Formula, Symmetry, System, measured, Method, Remark, Result
MgRh2Si, Fm-3m, "(110) surface, 4.2 Å film", -, HSE06, -, calculated VBM–CBM gap 0.00 eV
(10-10)-oriented rhombohedral Zr3O surface, "R-3c, #167", 8.1 Å thick layer, -, optPBE-vdW, -, electron work function 3.35 eV
WMo9, P4/mmm, "(110) surface, 6.6 Å film", -, HSE12, doubtful: it includes the strain energy of another functional's geometry, surface energy σ 3.53 J/m^2
monoclinic In4Au2Mg3, "C2/m, #12", -, -, HSE06, -, E_form -0.28 eV per atom
tetragonal Ga4Eu, "I4/mmm, #139", -, "saturation moment per atom 1.4 μB (BaAl4-type tetragonal, single crystal, in a saturating field, 2 K, isothermal magnetisation)", HSE06, -, magnetic moment 1.40 μB/atom
chalcopyrite ZnGeAs2, -, "substitutional Ta impurity at the Zn site, substitution level 1/8", -, r²SCAN, -, unit-cell edge length a 5.704 Å; c-axis lattice parameter 11.28 Å; ⟨d⟩ from the doped site to its 4 NNs 2.492 Å; relative change in volume per atom 1.758 %
orthorhombic AlGa2PtLa, "Imm2, #44", -, -, r²SCAN, -, unit-cell edge length a 4.292 Å; lattice parameter b 4.362 Å; c-axis lattice parameter 10.71 Å; mass density 8.290 g cm⁻³; average nearest-neighbour interatomic distance 2.634 Å; separation of the closest pair of atoms 2.474 Å
Ga2Te5, I4/m, -, -, PET-OMat-S (machine-learned potential), -, "elastic stiffness constant C44 15.75 GPa; νH 0.107; speed of sound (longitudinal, polycrystalline) 2.583 km/s; polycrystalline transverse sound velocity 1.714 km/s; Debye temperature from elastic constants 172.4 K"
monoclinic AlAsSe3, "C2/m, #12", -, -, TASK, -, calculated maximum bandgap in the neighbourhood of the Fermi energy 1.656 eV; calculated energy gap between occupied and unoccupied states 1.656 eV
(110)-oriented tetragonal Sn2Pb3SeTe4 surface, "I4/mmm, #139", 6.3 Å thick layer, -, GGA-PBEsol, -, ionization energy 4.06 eV
monoclinic Nb2O2F3, "C2/c, #15", "substitutional N impurity at the O site, substitution level 1/8", -, MACE-MPA-0 (machine-learned potential), -, substitution energy E_sub 2.48 eV
(100)-oriented tetragonal GaZn3Ba surface, "I4mm, #107", 9.0 Å thick layer, -, HSE06, doubtful, density of states N(E) averaged over approximately EF ± 0.2 eV 0.499 states/eV per atom
(100)-oriented tetragonal CrK2FrO4 surface, "I-42m, #121", 15.9 Å thick layer, -, HSE06, -, CBM depth below vacuum 2.15 eV
(11-20)-oriented trigonal BaSbAs surface, "P3m1, #156", 7.2 Å thick layer, -, MVS, -, density of states N(E) averaged over approximately EF ± 0.2 eV 0.372 states/eV per atom
Cr3Ge, Pm-3n, "Zn substituting for Cr, 1 in 24", -, GGA-PBEsol, -, density of states N(E) averaged over approximately EF ± 0.4 eV 0.778 states/eV per atom
Zn3In, Cmcm, "(001) surface, 8.4 Å film", -, HSE06, -, calculated VBM–CBM gap 0.00 eV